Simulation summary

Na2Au3Bi5 (Cmc21) by HSE06 with spin-orbit coupling => HSE06 energy gap without minus with spin-orbit interaction 0.00 eV
Sn16Zn15AgSb32 (P-4, tetragonal) by PBEsol => net magnetization 0.0 μ_B/atom
Cu3Pd4Si (I4/mmm, tetragonal) by r2SCAN => H adsorption energy (r2SCAN) -0.44 eV, O adsorption energy (r2SCAN) -0.06 eV, hydrogen adsorption energy minus oxygen adsorption energy with the r2SCAN meta-GGA functional -0.39 eV
B1 barium telluride by r²SCAN+rVV10 => atomic volume 43 Å³/atom [experimental value: volume 42.62 Å³/atom (diffraction)]
Ag2CaTe2 (P-3m1, trigonal) by HSEsol => calculated band gap Eg 1.8 eV
RuLa3 (Pnma, orthorhombic) by r2SCAN => modulus of rigidity 13 GPa, modulus of elasticity 35 GPa
Pt2PdSi (Pnma), (111) surface by r2SCAN => surface formation energy 1.6 J m-2
GdInO3 (Pnma) by r2SCAN (remark: the magnetic order is undecided) => largest atomic magnetic moment 6.85 μ_B, magnetisation μ0M 0.00 T, energy by which FM order is favored over the best competing order -1 meV per magnetic atom
Pt2Se3 (R-3m, rhombohedral) by vdW-DF-cx => atomic volume 20 Å³/atom
AuHf3N (Cmcm, orthorhombic) by r2SCAN => formation energy from the elements -1.1 eV atom⁻¹
Ba3Pt2Sb3 (P-62m) by r2SCAN => modulus of rigidity 15 GPa, modulus of elasticity 40 GPa
Sc7Rh2Te2 (Imm2) by r²SCAN+rVV10 => formation energy from the elements -0.9 eV atom⁻¹
VRbN2 (I-42d, tetragonal), (301) surface by r2SCAN (remark: perhaps lowered by a distortion) => surface formation energy 1.4 J m-2
CrPr2N3 (Immm, orthorhombic) by r²SCAN+rVV10 => formation energy from the elements -1.3 eV atom⁻¹
full-Heusler MnPd2Sb by r2SCAN => formation energy from the elements -0.4 eV atom⁻¹
ZrCuSiAs-type LaZnAsO (P4/nmm) by r2SCAN => crystallographic density Dx 6.43 g/cm3, signed distance to the hull of all other phases (positive above) -130 meV atom⁻¹, cohesive energy Ec 4.86 eV atom⁻¹